DFT results

With Eliashberg theory (on r²SCAN's linear response, with PBEsol's spin-orbit correction), we obtain for Nb3W (Fm-3m) (spin-orbit: if heavy) an isotropic Eliashberg Tc (r2SCAN, SOC-corrected where applicable) of 5.5 K, a superconducting transition temperature from anisotropic Eliashberg theory in r2SCAN, including any correction for spin-orbit coupling of 5.7 K, an electron-phonon mass enhancement parameter λ at the r2SCAN level, after any spin-orbit coupling correction of 0.78, a logarithmic average phonon frequency ω_log in r2SCAN, including any spin-orbit correction of 14.6 meV, an electronic heat capacity coefficient calculated with r2SCAN, after any correction for spin-orbit interaction of 17.49 mJ/(mol K²) and a London magnetic penetration depth of the defect-free crystal (r2SCAN plus any SOC correction) of 31 nm. Calculations on the (001) surface of InGa3As4 (I-42m) with DFT-r2SCAN yield a surface formation energy of 0.86 J m-2. With DFT-r2SCAN, we obtain for InPtRb₃ (P6̄m2) an E_f of -0.20 eV/atom. With r²SCAN+rVV10, we obtain for Se₃Y₂ (R3̄c) a modulus of rigidity of 23 GPa and an E of 63 GPa. With DD-r²SCANH with spin-orbit coupling, we obtain for AlIrO₄Zn (Imma) a minimum direct energy gap less the fundamental gap with the dielectric-dependent hybrid DD-r²SCANH of 0.14 eV. With r²SCAN+rVV10, we obtain for InSb3O6 (I-42m) a ρ of 6.33 g/cm^3, a decomposition energy (negative if stable) of 50 meV atom⁻¹ and a cohesive energy (E_coh) of 4.33 eV/atom. With DFT-r2SCAN, we obtain for W5O14 (Cmmm) a bulk modulus of 217 GPa. Calculations on Al₃BBe₂S₈ (P4̄) with DFT-HSE06 yield an atomic volume of 18.0 Å^3/atom. With DFT-r2SCAN, we obtain for GeNiPr (Pnma) an E_f of -0.69 eV/atom. Calculations on 2H delafossite AlCuO₂ (temperature: 300) with DFT-r2SCAN yield a κL along the highest-κ direction at 300 K (r2SCAN, BTE) of 82.47 W/m·K, a Tr(κL)/3 of the isotopically pure material at 300 K (BTE, r2SCAN functional) of 65.60 W/m·K, a four-phonon scattering fraction for heat-carrying modes at 300 K from the Boltzmann transport equation with r2SCAN of 6.9 %, a Λ at κ_cum/κL = 0.5 (r2SCAN phonon BTE, 300 K) of 81.6 nm, a κL along a at 300 K (BTE, r2SCAN) of 55.61 W/m·K and a b-axis κl at T = 300 K obtained by solving the BTE with the r²SCAN functional of 55.61 W/m·K. In the lab, AlCuO2 (delafossite, R-3m) shows a thermal conductivity of 3.5 W/(m K) (298 K, bulk material). Calculations on O₆Sb₂Zn (P4₂/mnm) (temperature: 300) with Boltzmann equation in PET-MAD, on a structure that the potential relaxed and DFT didn't yield a mean lattice thermal conductivity κL at 300 K (BTE, machine learning potential) of 17.83 W/m·K, a lattice thermal conductivity along the most conductive direction at 300 K from the Boltzmann transport equation with a machine-learned potential of 17.95 W/m·K, a smallest eigenvalue of κ_lat (ML potential, phonon BTE, T = 300 K) of 17.60 W/m·K, a ratio of κL along the most conductive direction to that along the least conductive at 300 K (Boltzmann transport, ML interatomic potential) of 1.02, a κL,avg (300 K, isotopically pure, BTE, MLIP) of 18.21 W/m·K and a phonon ⟨Γ/ω⟩ at 300 K (MLIP, BTE) of 1.08 %. With r²SCAN+rVV10, we obtain for pyrite-type MgTe₂ a modulus of rigidity of 26 GPa and an E of 66 GPa. Calculations on N₄Si₂W (P6̄m2) with DFT-r2SCAN yield a ρ of 6.22 g/cm^3, a decomposition energy (negative if stable) of 5 meV atom⁻¹ and a cohesive energy (E_coh) of 6.31 eV/atom. Calculations on Cs₃InO₈V₂ (P3̄m1) with DFT-HSE06 yield a calculated band gap of 5.06 eV. With r²SCAN+rVV10, we obtain for Cu2CdP8 (P-1) a calculated band gap of 0.70 eV. Calculations on the (101̄1) surface plane of PW (P6̄m2) with DFT-r2SCAN yield a surface formation energy of 1.96 J m-2. With DFT-HSE06, we obtain for Cs₃Cu₄Ge₄Se₁₂Tl (P4cc) a calculated band gap of 2.26 eV. Calculations on MoO₆TiZn (P4̄2₁m) with r²SCANh yield a high-frequency dielectric constant ε∞ of 5.83, a minimum optical phonon frequency at q = 0 of -96 cm-1 and a wavenumber of the highest vibrational mode at the Brillouin zone center with TO–LO splitting of 908 cm-1. With linear response in r²SCAN, we obtain for C₃Nb₂Zr (I4/mmm) (spin-orbit: if heavy) an electron-phonon coupling parameter λel-ph of 0.98. With DFT-r2SCAN, we obtain for CaMg8B12O3 (P3m1) a modulus of rigidity of 119 GPa and an E of 283 GPa. Calculations on Ga₅Lu₃O₁₂ garnet with DFT-r2SCAN yield a bulk modulus of 183 GPa. Calculations on NaNiF3 (Cmcm) with DFT-r2SCAN yield a magnetic moment of 0.00 μB per atom. As measured, NaNiF3 (phase not stated) has a saturation moment per atom of 0.0118 μB (in a saturating field, 77 K, weak ferromagnetic moment of canted antiferromagnet). Calculations on InTaO3 (R3m) with r²SCANh yield a high-frequency dielectric constant ε∞ of 6.65, a minimum optical phonon frequency at q = 0 of 84 cm-1 and a wavenumber of the highest vibrational mode at the Brillouin zone center with TO–LO splitting of 680 cm-1. With DFT-r2SCAN, we obtain for Ce2Dy6Lu4Pt3Al2Sn7O42 (P-3m1) a ρ of 8.45 g/cm^3 and a decomposition energy (negative if stable) of 52 meV atom⁻¹. Calculations on Al₆Ba₃O₁₆Si₂ (C2) with DFT-PBEsol yield a magnetic moment of 0.00 μB per atom. With Boltzmann equation in r²SCAN, with Ga's mass set to 27, we obtain for calcite-type GaBO3 (R-3c) (temperature: 300, mass of: Ga, mass: 27.0) a relative coherence contribution to the lattice thermal conductivity at 300 K (BTE, r2SCAN, one element's mass changed) of 1.98 %, a four-phonon contribution to the total scattering rate of heat-carrying phonons at 300 K with one element's mass modified (BTE, r2SCAN) of 4.0 %, a phonon mean free path at 50% cumulative lattice thermal conductivity at 300 K (BTE, r2SCAN, one element's mass changed) of 27.7 nm, a κL along a at 300 K (BTE, r2SCAN, one element's mass modified) of 27.85 W/m·K, a κL along b at 300 K (r2SCAN, phonon BTE, modified mass for one element) of 27.85 W/m·K and a κph ∥ c (300 K, phonon BTE, DFT-r2SCAN, modified mass for one element) of 28.49 W/m·K. Calculations on F₅HgLu (C2/c) with PBE0 yield a calculated smallest valence-to-conduction band separation at the same k-point of 5.57 eV, a ρ of 6.23 g/cm^3 and a decomposition energy (negative if stable) of 44 meV atom⁻¹. Calculations on O₈Ti₃Zr (P2) with DFT-HSE06 yield a high-frequency dielectric constant ε∞ of 5.43, a minimum optical phonon frequency at q = 0 of 112 cm-1 and a wavenumber of the highest vibrational mode at the Brillouin zone center with TO–LO splitting of 859 cm-1. Calculations on the (303̄2) surface plane of B₅BeTi₃ (P6̄2m) with DFT-r2SCAN yield a surface formation energy of 3.43 J m-2. Calculations on BP (R3m) with r²SCAN+rVV10 yield an atomic volume of 11.6 Å^3/atom. Experiment gives BP (F-43m) a volume of 11.68 Å³/atom (diffraction). With r²SCAN+U, we obtain for TiGeO4 (Cmmm) (temperature: 300) a κL along c at 300 K (r2SCAN+U, phonon BTE) of 32.09 W/m·K and an enhancement of lattice thermal conductivity by isotopic purification at 300 K (r2SCAN+U) of 1.8 %. Calculations on B₃Lu₃N (P3̄m1) (spin-orbit: if heavy) with the bands' velocities (r²SCAN, with PBEsol's spin-orbit correction) yield a r2SCAN plasma frequency of 3.70 eV.